crystal  symmetry  system  observed  functional  remark  result
Ir₂HfTiY  I4̄m2  -  -  DFT-LDA  doubtful: it includes the strain energy of another functional's geometry  E_form -0.7 eV atom⁻¹
TaHfB₄  Pmmm  -  -  r²SCAN+SOC  -  calculated band-gap energy 0.0 eV
δ-Al3Ni2  P-3m1  -  formation enthalpy = -282.4 kJ/mol (hexagonal, 298 K)  r2SCAN meta-GGA  -  E_form -0.6 eV atom⁻¹
PbSnSi₂Te₆  P312  -  -  HSE06 hybrid DFT  doubtful: it includes the strain energy of another functional's geometry  ΔE_mix vs. P3̄1m SnSiTe₃ and P3̄1m PbSiTe₃ -29.82 meV per atom
ordered Sn₀.₂₅Si₀.₇₅  P3m1  on the lattice of GeSi3  -  HSE06 hybrid DFT  -  electronic density of states near the Fermi level (within about 0.4 eV) 0.067 states/eV per atom
IrNb₅  Cmmm  -  -  DFT (PBEsol)  -  Θ_D (elastic) 343.1 K
FeVF₆  R3̄  +2% biaxial strain in the (0001) plane  -  rev-vdW-DF2+U  -  electronic density of states near the Fermi level (within about 0.2 eV) 0.626 states/eV per atom; spin polarization near the Fermi level -100 %; maximum local spin moment 4.252 μ_B
ordered CaTe₀.₂Se₀.₈  Immm  -  -  r2SCAN meta-GGA  -  m_h* (harmonic average over directions) 0.448 m₀
GaMg  P6̄m2  -  GaMg (I41/a): volume = 19.16 Å³/atom (diffraction)  r2SCAN meta-GGA  -  volume per atom 19 Å³/atom
Mo3B4  Immm  -  -  LAK  -  electronic density of states near the Fermi level (within about 0.2 eV) 0.406 states/eV per atom
GaHfCo₂  P4/mmm  -1.5% biaxial strain in the (001) plane  -  r2SCAN meta-GGA  -  volume per atom 13 Å³/atom
CuAl4Si  R-3m  on the lattice of PtAl4Si  -  r2SCAN meta-GGA  -  ⟨d_NN⟩ 2.505 Å; mean Cu-site bond distance (CN = 8) 2.517 Å
zirconium ditelluride (ZrTe₂)  R3̄m  -  -  DFT-LDA  without LO-TO splitting  ω_max(Γ) 219 cm^-1
Zn₃Ca₃S₅Se  P3m1  -  -  DFT (PBEsol)  without LO-TO splitting  ω_max(Γ) 371 cm^-1
IrErSi₃  I4mm  -  -  LDA (VWN)  -  magnetic moment per atom 0.5 μB per atom
rhombohedral bismuth selenide  R3̄m  -1.5% uniaxial strain along [0001]  -  PET-OMAD-S+D3(BJ) (machine-learned potential)  -  lowest ω_opt(Γ) (< 0 if imaginary) 49.51 cm^-1
AuKS₂  P4/mbm  -  -  DFT (PBEsol)  -  directionally averaged long-wavelength refractive index 2.575
AgCs₂Cl₇  I4/mmm  +2.4% uniaxial strain along [001], other dimensions held  -  DFT-LDA  -  calculated E_g^dir 0.666 eV
dicalcium cuprate (Ca₂CuO₃)  Immm  -2% uniaxial strain along [100]  unstrained Ca2CuO3 (Immm): volume = 12.56 Å³/atom (diffraction)  PET-OMat-S (machine-learned potential)  -  volume per atom 13 Å³/atom
CsFrAt₂  P4/mmm  +0.8% biaxial strain in the (001) plane  -  optB86b-vdW  -  calculated E_g^dir 2.717 eV
RhNiMo₂  Pmm2  -  -  PET-OMat-S (machine-learned potential)  -  lowest ω_opt(Γ) (< 0 if imaginary) 109.5 cm^-1
Ti2VMoN4  P-6m2  -  -  HSE06 hybrid DFT  -  electronic density of states near the Fermi level (within about 0.2 eV) 0.388 states/eV per atom
AgAu₆  P4/mmm  -  -  SOGGA  -  calculated band-gap energy 0.0 eV
Al₆As₅Sb  Pmm2  -  -  GFN1-xTB (tight binding)  -  lowest ω_opt(Γ) (< 0 if imaginary) -32.94 cm^-1